{"compound": "Al2AsSb", "space_group": "#156", "system": "under uniaxial strain of +2% in the [0001] direction, other dimensions fixed", "method": "PBE+D3(BJ)", "hole effective mass (harmonic mean over directions) [m_0]": 0.214, "elastic strain energy [meV atom⁻¹]": 4.107, "σ (uniaxial, tension positive) [GPa]": 2.511}
{"compound": "LiGe2N3", "space_group": "#36", "system": "using the LiSi2N3 cell parameters", "method": "LDA", "hole effective mass (harmonic mean over directions) [m_0]": 0.664}
{"compound": "YTaO4", "space_group": "#65", "method": "PBEsol", "hole effective mass (harmonic mean over directions) [m_0]": 2.303, "Voigt–Reuss–Hill shear modulus [GPa]": 80.07, "VRH-averaged elastic modulus E [GPa]": 210.1, "ν_VRH": 0.312, "aggregate compressional wave velocity V_P [km/s]": 6.453, "experiment": "YTaO4 (P2/c): Young's modulus 182 GPa (film, nanoindentation)"}
{"compound": "chalcopyrite MgSiP2", "space_group": "#122", "system": "[001] axis strained uniaxially by +1.6%", "method": "SCAN", "hole effective mass (harmonic mean over directions) [m_0]": 0.369, "elastic strain energy [meV atom⁻¹]": 0.736, "σ (uniaxial, tension positive) [GPa]": 0.738}
{"compound": "HfZrO4", "space_group": "#11", "method": "PBE", "remark": "doubtful: the differences between the cells may be largely numerical noise or rounding", "hole effective mass (harmonic mean over directions) [m_0]": 1.617}
{"compound": "Ge3SO6", "space_group": "Cmcm", "system": "at 2 GPa", "method": "rSCAN", "remark": "doubtful", "hole effective mass (harmonic mean over directions) [m_0]": 2.384}
{"compound": "Na3AlCSe", "space_group": "#46", "system": "-2% isotropic strain within the (001) plane", "method": "WC", "hole effective mass (harmonic mean over directions) [m_0]": 1.563}
{"compound": "Mg2ZrTiO6", "space_group": "Fm-3m", "method": "AM05", "remark": "doubtful", "hole effective mass (harmonic mean over directions) [m_0]": 1.494}